MoCoPt2 [Cmcm] by r2SCAN-L → magnetization M 0.41 Bohr magnetons per atom
Li2AgBiS4 [I-42m] by DD-RSH-CAM → theoretical band gap 1.50 eV
B2 CoGa [Pm-3m] by DFT (LDA) → formation energy -0.40 eV per atom [measured: formation enthalpy = -71 kJ/mol (B2)]
SrSiN2 [I-42d] by r2SCAN+rVV10 → volume 13.0 Å³/atom [measured: SrSiN2 (P21/c): volume = 13.81 Å³/atom (diffraction)]
HfRu4Pt [F-43m] by DFT (r2SCAN) → calculated density 13.97 g cm⁻³, average nearest-neighbour interatomic distance 2.662 Å, unit-cell parameter a 7.178 Å, ⟨d⟩ from the Ru site to its 6 NNs 2.538 Å
ZrRh2Cu [Fm-3m] by hybrid DFT (HSE06) → B_0 189 GPa
HfMg [P4/nmm] by optPBE-vdW → mean density of states in a window of roughly ±0.2 eV centred on E_F 0.542 states/eV per atom, average Fermi velocity 4.172 10⁵ m/s
Hf4PtPd [P4/mmm], -1.2% uniaxial strain along [001] by DFT (r2SCAN) → lowest optical phonon frequency at Γ (imaginary shown as negative) 58.75 cm⁻¹
MgHg3SeTe3 [R3m], +0.8% biaxial strain in the (0001) plane by DFT (r2SCAN) → unit-cell parameter a 4.609 Å, cell length c 44.19 Å, calculated density 6.667 g cm⁻³, average nearest-neighbour interatomic distance 2.773 Å, shortest Hg–neighbor distance in the first coordination shell 2.679 Å, longest center-to-vertex distance in the Hg coordination polyhedron 2.856 Å
Ca3MgAsSe2Cl [Immm] by PBE0 → volume 24.8 Å³/atom
In3Ga2AlSb6 [C222] by r2SCAN+D3(BJ)-ATM → formation energy -0.21 eV per atom
Cd7HgSe8 [P3m1] by hybrid DFT (HSE06) → theoretical band gap 1.10 eV
LaTeI [P4/nmm] by QSGW → theoretical E_g (direct) 1.612 eV
TaIr2Cu [I4/mmm], +0.8% biaxial strain in the (001) plane by DFT (PBEsol) → mean density of states in a window of roughly ±0.2 eV centred on E_F 0.530 states/eV per atom, average Fermi velocity 5.300 10⁵ m/s, energy difference ΔE with respect to the unstrained lattice 1.261 meV/atom, avg. in-plane stress (+ = tension) 1.793 GPa
Na2Ag3Br5 [C2/m] by DFT (r2SCAN) (remark: without LO-TO splitting) → maximum zone-center phonon frequency (no LO-TO splitting) 169 cm⁻¹
CsKLiBi [R3m] by DFT (PBEsol) → formation energy -0.39 eV per atom